First-principles data

| Compound | Space group | Case | Theory | Result | experimental value |
|---|---|---|---|---|---|
| O3-type NaCrS2(11-20) slab | - | thickness t = 5.3 Å | r2SCAN+rVV10 | highest spin moment of any atom 2.853 μB | - |
| KAuO2 | P21/c | - | PBEsol | average volume per atom 16 A^3/atom | KAuO2 (Pmmm): volume = 15.75 Å³/atom (diffraction) |
| GaAlO3 | Cm | - | PBE | average volume per atom 10 A^3/atom | - |
| Al3P2As | C222 | - | PBE | E_f -0.6 eV atom⁻¹ | - |
| Bi2Te2Se | R-3m | 2D sheet, layer count 3 | SevenNet-0+D3(BJ) (machine-learned potential) | cleavage energy Ecl 0.4 J/m^2 | - |
| A-type Gd2O3(0001) slab | - | thickness t = 17.5 Å | PET-OMat-S+D3(BJ) (machine-learned potential) | E_surf 1.1 J/m^2 | - |
| Rb2HfI3Cl3 | Fmm2 | - | PBE | mass per unit volume 3.875 g/cc; mean nearest-neighbour distance 2.916 Å; lattice parameter along the a axis 10.73 Å; unit cell dimension b 11.62 Å; length of lattice vector c 11.50 Å; mean shortest distance from Cl to any other atom 2.428 Å | - |
| CaCuP(11-20) slab | P63/mmc | thickness t = 4.0 Å | r²SCAN | VBM depth below vacuum 3.8 eV | - |